Calculated properties

formula & space group & case & method & result & experiment \\
\hline
Rb2HgSe2 & Ibam & - & r2SCAN+rVV10 & bulk modulus 22 GPa & - \\
lithium bromide (LiBr) & No. 194 & - & DFT-HSE06 & calculated direct band gap 6.18 eV & LiBr (NaCl structure, Fm-3m): band gap 7.6 eV \\
YMnPt & No. 189 & temperature: 1200 & PET-OMat, by classical dynamics at 300 K & α$_L$(300 K) from MD with a universal MLIP 13.9 ×10⁻⁶ K⁻¹ & - \\
FeF2 & Fm-3m & - & DFT-PBE & atomic volume 11.2 Å3/atom & FeF2 (P42/mnm): volume 12.17 Å³/atom (diffraction) \\
TiNiSi-type MnNiSi & - & - & DFT-r2SCAN & bulk modulus 156 GPa & - \\
Na$_2$LiIrH$_6$ & No. 225 & - & DFT-r2SCAN & calculated direct band gap 3.67 eV & - \\
CeIr3 & P63/mmc & - & DFT-PBE & density 17.27 g/cm^3; energy above the convex hull of competing phases 157 meV per atom; atomization energy per atom 7.04 eV/atom; DOS at the Fermi level 0.69 per eV per atom & - \\
elemental bromine (Br) & No. 64 & - & diffusion Monte Carlo on cohesion (with LDA's fixed nodes, against r2SCAN+rVV10) & change in cohesive energy on going from DFT to diffusion QMC -0.13 eV/atom & - \\